Computed values

Calculations on Zn5SSe4 (R3m) with AM05 (remark: doubtful: it includes the strain energy of another functional's geometry) yield a formation energy from the elements of -0.67 eV atom⁻¹.
With r2SCAN, we obtain for Zn4HfSnO8 (P2/m) (on the lattice of Cd4HfSnO8) an electron band mass of 0.24 mₑ.
With PET-OMat-S (machine-learned potential), we obtain for VTi3Si3Ge (Pm) an arithmetic mean of the Voigt and Reuss shear moduli of 84.88 GPa and a Hill-averaged Young's modulus of 212.8 GPa.
Calculations on InSrN (P42/mmc) with PET-MAD-S 1.6 (machine-learned potential) yield a formation energy from the elements of -0.31 eV atom⁻¹.
With r2SCAN, we obtain for In3GaN3As (Pm) a D(E) averaged from about 0.2 eV below to about 0.2 eV above E_F of 0.103 states/eV per atom.
With LDA, we obtain for InGa3Al2N6 (R3) (-1.5% biaxial strain in the (0001) plane) a harmonic mean of the directional hole effective masses of 0.521 mₑ.
With PET-OMat-S (machine-learned potential), we obtain for W6PtCu (Pm-3) a B_0 of 269 GPa.
Calculations on ZrMoP2 (Imm2) (+1.5% uniaxial strain along [001]) with PBEsol yield a lattice parameter a of 3.234 angstrom, a lattice parameter b of 3.389 angstrom, a c of 11.72 angstrom, a mass density of 6.442 g cm⁻³, a mean nearest-neighbor separation of 2.495 angstrom and a minimum distance from P to its nearest neighbors of 2.436 angstrom.
With MACE-MPA-0+D3(BJ) (machine-learned potential), we obtain for Al3TaO7 (Cmmm) a formation energy from the elements of -2.58 eV atom⁻¹.
With PBE, we obtain for EuZn2Ge2 (P4/nmm) (+4.5% shear strain between [110] and [001]) (remark: doubtful) a D(E) averaged from about 0.2 eV below to about 0.2 eV above E_F of 0.475 states/eV per atom and a near-E_F spin polarization of 55.13 %.
Calculations on W (Im-3m) with r2SCAN yield a cell volume per atom of 15.7 Å3/atom. In the lab, W (Im-3m) shows a volume of 15.85 Å³/atom (298 K, diffraction).
With PBEsol, we obtain for InGaPAs (P3m1) (+1.2% biaxial strain in the (0001) plane) a cell volume per atom of 24.5 Å3/atom.
Calculations on SrCaZr2O6 (P4/mmm) with MACE-MPA-0 (machine-learned potential) (remark: without LO-TO splitting) yield a top zone-centre optical mode of 799 cm⁻¹.
Calculations on TaZrPt2Te8 (P2/m) with PBEsol yield a ⟨d⟩ from the Zr site to its 6 NNs of 2.873 angstrom.
With HSE06, we obtain for ScGe2SbSe5 (P3m1) a calculated smallest direct gap of 0.982 eV.
With PET-OMAD-S (machine-learned potential), we obtain for Cs2AgYI6 (P4/mmm) a frequency of the lowest Γ-point optical mode (negative values denote imaginary frequencies) of 13.78 cm⁻¹.
Calculations on RbKRe4As4 (C2/m) (+0.5% biaxial strain in the (010) plane) with SevenNet-0 (machine-learned potential) (remark: doubtful: it relaxed to a cell whose proportions differ from the given one's by over 8%) yield a cell volume per atom of 23.9 Å3/atom.
With PBE, we obtain for Sc2Co3Ga9 (Cmcm) a largest local spin magnetic moment μ_spin of 0.000 μ_B.
With r2SCAN, we obtain for Ni4AgCuBi2 (Pm) a D(E) averaged from about 0.2 eV below to about 0.2 eV above E_F of 0.686 states/eV per atom.
Calculations on V2TaNbO8 (Immm) (+1.6% uniaxial strain along [001], other dimensions held) with PBE yield a magnetic moment per atom of 0.33 μ_B/atom.
With optB88-vdW, we obtain for Ga2AlN3 (Immm) (-0.5% uniaxial strain along [001]) a harmonic mean of the directional hole effective masses of 0.581 mₑ.
With PW91, we obtain for ordered Zr0.5Ti0.5Se2 (P21/m) (remark: doubtful: it includes the strain energy of another functional's geometry) a formation energy from the elements of -1.15 eV atom⁻¹.
With PET-MAD-S 1.6 (machine-learned potential), we obtain for MgHgZn3S5 (R3m) a formation energy from the elements of -0.97 eV atom⁻¹.
With EAM (force field), we obtain for TiMo2 (I4/mmm) a frequency of the lowest Γ-point optical mode (negative values denote imaginary frequencies) of 177.9 cm⁻¹.